Simulation summary

Experimentally, MgIn2S4 (Fd-3m) has a volume of 21.80 Å³/atom (diffraction). PBEsol predicts that spinel magnesium indium sulfide has a volume per atom of 22.2 Å3/atom.
r2SCAN predicts that V_Sn^0 in monoclinic SnSi5 (P21/m) (24-atom supercell) has a mean outward relaxation of the nearest neighbours around the defect of -0.395 Å and a largest displacement of a host atom of 0.518 Å.
HSE06 gives B_C (site 2 of 5) in rhombohedral SnC (tin carbide) (R3m) (with 20% boron) (remark: doubtful: the moment doesn't fit the electron count, so bands are partly filled on this k-mesh) a calculated E_LUMO − E_HOMO of 0.000 eV, a cell spin magnetic moment of 0.556 μB and a highest spin magnetic moment among all atomic sites of 0.253 μB.
PET-OMAD-S+D3(BJ) (machine-learned potential) predicts that a nanosheet of monoclinic Bi2InSbTe6 (Cm) (1-layer-thick film) has a cleavage energy of 0.74 J/m^2.
PBEsol predicts that a (0001) film of Cu2Al3 (about 10 Å thick) has a lattice constant a of 4.101 Å, a nearest-neighbor distance averaged over all atoms of 2.490 Å and a thickness d from the bottommost to the topmost atom of 8.552 Å.
PBE gives a trigonal CoNi2Si6(10-10) slab (P-3m1) (9.9 Å thick film) a nearest-neighbor distance averaged over all atoms of 2.300 Å, a vertical distance between the film's topmost and bottommost nuclei of 8.754 Å and a shortest interatomic distance d_min of 2.240 Å.
PET-OMat-S (machine-learned potential) predicts that an orthorhombic Fe2CoPt(010) slab (Immm) (6.4 Å thick film) has a surface energy of 1.90 J/m^2.
PBE gives hexagonal Cs2Cd2Cl3Br3 (P-6m2) a ΔH_f of -1.45 eV per atom.
PBEsol predicts that a neutral C-on-Si antisite (next to 4 Si) in Si5C3 (P-43m) (32-atom cell, Si-rich) has a formation energy of -3.19 eV.
LDA predicts that trigonal ordered Al0.5Ga0.5Sb (P3m1) (remark: doubtful: it includes the strain energy of another functional's geometry) has a mixing energy relative to AlSb and GaSb in the P63mc structure of 2.904 meV/atom.
PBEsol gives V_Si^0 in EuGe2-type calcium disilicide (P-3m1) (27-atom supercell) a N(E) within ~0.4 eV of E_F of 0.318 states/eV per atom.
PBEsol gives V_Se^0 (site 2 of 3) in a sheet of ordered GeS0.25Se0.75 (32-atom supercell) (remark: doubtful: the k-points may have missed a band edge, or a crossing of bands) a calculated largest eigenvalue gap in the neighborhood of the Fermi level of 0.746 eV and a calculated E_LUMO − E_HOMO of 0.746 eV.
PBEsol gives trigonal ZrAl2Ru3 (P-3m1) a bulk modulus B of 210 GPa.
PBEsol gives HfZr3CN3 (Amm2) a lattice constant a of 3.229 Å, a lattice constant b of 6.463 Å and a length of lattice vector c of 9.150 Å.
PBEsol gives Ru_Ti (site 2 of 2) in triclinic CrTi2ZrN4 (P1) (substituted fraction x = 1/8) a N(E) within ~0.4 eV of E_F of 0.334 states/eV per atom, an electron spin polarization in an energy window around E_F of -25.04 %, a cell spin magnetic moment of 4.126 μB and a highest spin magnetic moment among all atomic sites of 1.589 μB.
PBE+D3(BJ) predicts that a sheet of MoTe4Br (P-1) (1 layer) has a cleavage energy of 0.41 J/m^2.